How well do first-principles methods describe Na3WO3N (Pmn21)?

Formation energy. Calculations give -1.79 eV/atom with r2SCAN+rVV10 and -1.786 eV/atom with r²SCAN. In the lab it is -1360 kJ/mol, or -1.76 eV/atom (formation enthalpy, high-temperature calorimetry).